First-principles data

PBEsol0 predicts that sinoite (disilicon dinitride oxide) (+1.2% shear deformation between [100] and [010]) has a theoretical Eg of 7.25 eV. GLLB-SC gives NaNbO3 [P4mm] (+5.4% shear strain between [001] and [110]) a theoretical Eg of 4.29 eV. Measurements on NaNbO3 (Pbcm) find an optical gap of 3.5 eV (at an unstated temperature, by electron energy-loss spectroscopy, on a polycrystal). HSE06 predicts that MgCd4Zn3Se8 [P3m1] has a theoretical Eg of 1.71 eV. HSE06 predicts that orthorhombic In7AlSb8 [Amm2] has a theoretical Eg of 0.50 eV. HSE06 predicts that tetragonal Cr3Pt5 [P4/mmm] (constrained to the V3Pt5 lattice) has a theoretical Eg of 0.00 eV. GFN1-xTB (tight binding) gives SiC [P3m1] (+2% biaxial strain in the (11-20) plane, other dimensions held) a theoretical Eg of 2.16 eV. In the lab, unstrained SiC (4H, P63mc) shows a band gap of 3.26 eV (300 K). HSE06 gives trigonal Y9Al3SO2 [P-3m1] (uniaxial strain ε = -0.75% along [0001]) a theoretical Eg of 0.00 eV. WC gives TiSn3S4Te4 [C2] (+1.5% biaxial strain in the (100) plane) a theoretical Eg of 0.00 eV. AM05 gives trigonal Ti2TaV3C4 [P-3m1] (under an applied pressure of 8 GPa) a theoretical Eg of 0.00 eV. HSE06 gives L12 FePd3 [Pm-3m] (at 5 GPa) a theoretical Eg of 0.00 eV. Experimentally, FePd3 (Pm-3m) at ambient pressure has a band gap of 0 eV (a metal, no gap). GW (G₀W₀@PBEsol) predicts that hexagonal Li3Sb [P63/mmc] has a theoretical Eg of 1.07 eV. When it is measured, the band gap is 1.0 eV (hexagonal, n-type). HSE06 predicts that hexagonal Y3RuZn3Ge2 [P-62m] has a theoretical Eg of 0.00 eV.